| compound | symmetry | method | calculated direct band gap [eV] | observed |
|---|---|---|---|---|
| beta-pentalithium aluminate | - | PBE | 4.94 | - |
| Cs3Sb2Cl9 | R3m | HSE06 | 3.93 | Cs3Sb2Cl9 (orthorhombic beta phase, Pnma): optical gap 2.86 eV (UV-vis absorption) |